Computed values

[r2SCAN] calcium ferrite-type MgAl2O4 (remark: without LO-TO splitting): ω_max(Γ) = 865 cm⁻¹ [expt.: MgAl2O4 (cubic spinel, Fd-3m): highest zone-centre phonon 768 cm⁻¹ (single crystal, confocal Raman)]
[r2SCAN+U] Bi2MgMnO6 (space group R3) (remark: without LO-TO splitting): ω_max(Γ) = 682 cm⁻¹